First-principles data

| formula | space group | case | lab value | theory | result |
|---|---|---|---|---|---|
| Ni₂PdGe | P4/mmm | - | - | DFT (r2SCAN) | average DOS within approximately ±0.2 eV of the Fermi level 0.519 states/eV per atom; average Fermi velocity 1.717 10⁵ m/s |
| SrPtSn₂Si | I4mm | - | - | hybrid DFT (HSE06) | average DOS within approximately ±0.2 eV of the Fermi level 0.215 states/eV per atom; Hill-averaged shear modulus GH 40.03 GPa; Young's modulus (Voigt–Reuss–Hill average) 102.8 GPa; elastic tensor component C11 127.7 GPa; elastic tensor component C12 46.04 GPa; elastic tensor component C13 59.12 GPa |
| Pd₇Cd | Fm-3m | [110] axis strained uniaxially by -1.2% | - | DFT (PBEsol) | average DOS within approximately ±0.2 eV of the Fermi level 1.438 states/eV per atom; strain energy 1.107 meV/atom; uniaxial stress σ (positive in tension) -2.080 GPa |
| Mn₃Pt | Pm-3m | - | ordered moment = 3 μB (for Mn, give or take 0.3, at 77 K, by neutron diffraction, on a powder) | optB86b-vdW | average DOS within approximately ±0.2 eV of the Fermi level 1.255 states/eV per atom; average Fermi velocity 3.487 10⁵ m/s; DOS spin polarization near EF 15.55 %; largest single-site spin moment (m_max) 0.551 Bohr magnetons |
| PdAgO₂ | P6₃/mmc | - | - | DFT (r2SCAN) | average DOS within approximately ±0.2 eV of the Fermi level 0.753 states/eV per atom |
| Al₃Zr | P4/mmm | - | - | DFT-LDA | average DOS within approximately ±0.2 eV of the Fermi level 0.655 states/eV per atom |
| HfTi₂InB | P4/mmm | - | - | DFT (PBEsol) | average DOS within approximately ±0.2 eV of the Fermi level 0.676 states/eV per atom; Hill-averaged shear modulus GH 95.87 GPa; Young's modulus (Voigt–Reuss–Hill average) 232.1 GPa; elastic tensor component C11 295.4 GPa; elastic tensor component C12 58.85 GPa; elastic tensor component C13 43.06 GPa |
| A15 V₃Sn | - | -0.5% biaxial strain parallel to (001) | - | DFT (PBEsol) | average DOS within approximately ±0.2 eV of the Fermi level 1.564 states/eV per atom; strain energy 0.258 meV/atom; average in-plane stress (tensile positive) -0.795 GPa |
| BaGeN | R-3m | - | - | vdW-DF2 | average DOS within approximately ±0.2 eV of the Fermi level 1.214 states/eV per atom |
| Mo₂TiS₃Se₃ | R3 | - | - | DFT-LDA | average DOS within approximately ±0.2 eV of the Fermi level 0.461 states/eV per atom |
| V₂CuC | R3m | - | - | DFT (r2SCAN) | average DOS within approximately ±0.2 eV of the Fermi level 0.895 states/eV per atom; average Fermi velocity 2.403 10⁵ m/s; direction-averaged ωp 4.022 eV; intraband plasma energy for polarisation parallel to the basal plane 4.053 eV; ωp ∥ c 3.960 eV; directionally averaged resistivity–mean free path product 8.584 10⁻¹⁶ Ω m² |
| BaZnCu | P-6m2 | - | - | r2SCAN+D3(BJ)-ATM | average DOS within approximately ±0.2 eV of the Fermi level 0.655 states/eV per atom; average Fermi velocity 5.333 10⁵ m/s; direction-averaged ωp 4.909 eV; intraband plasma energy for polarisation parallel to the basal plane 5.276 eV; ωp ∥ c 4.076 eV; directionally averaged resistivity–mean free path product 13.67 10⁻¹⁶ Ω m² |
| CaF2-type PtGa₂ | - | +2% uniaxial deformation along [001], cell otherwise fixed | - | rVV10 | average DOS within approximately ±0.2 eV of the Fermi level 0.466 states/eV per atom; average Fermi velocity 8.602 10⁵ m/s; strain energy 2.070 meV/atom; uniaxial stress σ (positive in tension) 1.865 GPa |
| ScRhGa | P-6m2 | - | - | LAK | average DOS within approximately ±0.2 eV of the Fermi level 0.539 states/eV per atom; average Fermi velocity 4.976 10⁵ m/s |
| Ti₃ZnGa₃Ge₂ | P-62m | - | - | AM05 | average DOS within approximately ±0.2 eV of the Fermi level 0.582 states/eV per atom |
| Sc₅Co₄Cu | P4/mmm | - | - | DFT-LDA | average DOS within approximately ±0.2 eV of the Fermi level 0.543 states/eV per atom |